Computed values

r2SCAN+rVV10 with independent particles and HSE06's gap, where absorption reaches 1 per μm gives alpha-Zn2V2O7 (C2/c) (gap: HSE06, wavelength: 589, thickness: 500) (remark: by direct transitions alone, 0.15 eV above the indirect gap) a photon energy at which the absorption coefficient reaches 1 μm⁻¹ of 4.10 eV.
HSE06 hybrid DFT predicts that YTa3O9 (P21/m) has a calculated minimum direct energy gap of 5.12 eV, a crystal density of 8.00 g/cm^3 and an E$_{hull}$ (compound itself excluded from the hull) of 2 meV per atom.
Boltzmann equation in the hybrid HSE06 gives SbO2F (Cc) (temperature: 300) an average κ$_L$ at 300 K (HSE06, BTE) of 10.42 W/m·K, a κ$_L$ along the lowest-κ direction at 300 K (HSE06, BTE) of 7.71 W/m·K, a κ$_{ph}$ anisotropy ratio (max/min, 300 K, HSE06-BTE) of 1.92, a mean ratio of phonon linewidth to phonon frequency at 300 K from the Boltzmann equation with HSE06 force constants of 2.40 % and an off-diagonal fraction κ$_{OD}$/κ$_L$ at 300 K from phonon Boltzmann transport at the HSE06 level of 3.00 %.
r2SCAN+U predicts that melilite-type Ba$_2$ZnGe$_2$O$_7$ has a calculated minimum direct energy gap of 3.97 eV.
DD-r2SCANH predicts that α-BeSO$_4$ has a calculated energy gap of 12.0 eV.
r2SCAN meta-GGA gives strontium titanium oxide (SrTi$_4$O$_9$) (#59) a G-modulus of 38 GPa and a tensile modulus of 102 GPa.
r2SCAN+U gives magnesium iron oxide (Mg$_4$FeO$_5$) (#12) a cell volume per atom of 10 A^3/atom.
r2SCAN meta-GGA gives spinel MgIn$_2$O$_4$ an electronic contribution to the dielectric constant from r2SCAN of 3.67.
r2SCAN meta-GGA predicts that the Ti-Mo compound TiMo$_7$ (#123) has a bandwidth of hyperbolic dispersion of 0.00 eV, a chroma √(a*² + b*²) of 3, a L* value of 82, a CIELAB a* of 0.00, a CIELAB b* of 3 and a lowest plasma energy E$_p$ over electric-field directions of 6.66 eV.
HSE06 hybrid DFT predicts that potassium silver zirconium telluride (KAgZrTe$_3$) (#11) has a calculated energy gap of 0.6 eV.
HSE06 hybrid DFT gives calcium aluminum oxide (CaAl$_2$O$_4$) (#14) a cell volume per atom of 13 A^3/atom. As measured, it has a volume of 12.73 Å³/atom (diffraction).
r2SCAN+rVV10 gives zirconium bismuth antimonide (Zr$_3$Bi$_2$Sb) (#63) a bandwidth of hyperbolic dispersion of 0.00 eV, a chroma √(a*² + b*²) of 3, a L* value of 76, a CIELAB a* of 0.00, a CIELAB b* of 3 and a lowest plasma energy E$_p$ over electric-field directions of 2.18 eV.
r2SCAN+rVV10 gives CuCd$_2$GaSe$_2$S$_2$ (#8) a bulk modulus of 47 GPa.
r2SCAN meta-GGA gives FeCo6Ga5 (Cmmm) a magnetic moment per atom of 0.0 Bohr magnetons per atom.
HSE06 hybrid DFT gives rubidium palladium fluoride (Rb$_2$PdF$_6$) (#225) a calculated minimum direct energy gap of 4.58 eV.
r2SCAN meta-GGA predicts that GdRuSn (P4/nmm) has a magnetic moment per atom of 0.0 Bohr magnetons per atom.